TaMoN [I4̄m2, no. 119] was studied in rSCAN (remark: doubtful: it includes the strain energy of another functional's geometry), where its energy of formation equals -0.75 eV/atom. Within PBE, Ga3NPAs [P3m1] is found to have an energy of formation of -0.18 eV/atom. Hg4S2SeTe [P3m1] (P3m1 order with 10% unlike pairs) was studied in r²SCAN+D3(BJ) (remark: doubtful: it includes the strain energy of another functional's geometry), where its energy of formation equals -0.23 eV/atom. La₂Al₃In [Pmm2, no. 25] was studied in PBE, where its energy of formation equals -0.46 eV/atom. InAg₇O₄ [C2/m, no. 12] was studied in revTPSS (remark: doubtful: it includes the strain energy of another functional's geometry), where its energy of formation equals 0.00 eV/atom. Within PBEsol, SnHf₂SiO₈ [Cmm2, no. 35] is found to have an energy of formation of -2.78 eV/atom. AsI₃ [R3̄, no. 148] was studied in PBE+D3, where its energy of formation equals -0.50 eV/atom. Measurements on AsI3 (R-3) find a formation enthalpy of -58.2 kJ/mol, or -0.1508 eV/atom (298.15 K, evaluated thermochemical table). Within PBEsol+D3(BJ), Cd₂AsCl [P3m1, no. 156] (remark: doubtful: it includes the strain energy of another functional's geometry) is found to have an energy of formation of -0.21 eV/atom. YSc₂In₂N₅ [Imm2, no. 44] was studied in optB88-vdW (remark: doubtful: it includes the strain energy of another functional's geometry), where its energy of formation equals -1.35 eV/atom. Mn₃GeC [Pm3̄m, no. 221] was studied in LDA (remark: doubtful: it includes the strain energy of another functional's geometry), where its energy of formation equals -0.08 eV/atom. Within PET-MAD-S 1.6 (machine-learned potential), Ir2Au2Ga3Al3 [Pm] is found to have an energy of formation of -0.54 eV/atom. VO2 [Fm-3m] was studied in r2SCAN, where its energy of formation equals -2.30 eV/atom. As measured, V2O4 (alpha, P21/c) has a formation enthalpy of -1427.2 kJ/mol (298 K).